Compound	Symmetry	Theory	ΔHf [eV atom⁻¹]	measured
LiMnBO3	P-6	r²SCAN+U	-2.4	-
Au2HgS2	No. 4	r²SCAN+rVV10	-0.1	-
Tc3Nb3In2Te6	No. 174	r²SCAN+rVV10	-0.4	-
VNbC2	No. 166	r²SCAN	-0.5	-
VSrTe3	No. 194	PBE	-0.7	-
NiLiO2	No. 12	r²SCAN	-1.6	NiLiO2 (R-3m): formation enthalpy -593.2 kJ/mol, or -1.537 eV/atom (powder, 298 K, high-temperature oxide melt drop solution calorimetry)
Ta2Ce3N6	No. 139	r²SCAN	-1.6	-
SnZn2Ca2N4	No. 166	r²SCAN	-0.6	-
Mn2PdF6	P-31m	r²SCAN	-2.4	-
CrGe3O8	Cmmm	r²SCAN	-1.9	-
CeLi2Se2S	No. 65	r²SCAN	-1.7	-
PtCo7	No. 225	r²SCAN	0.0	-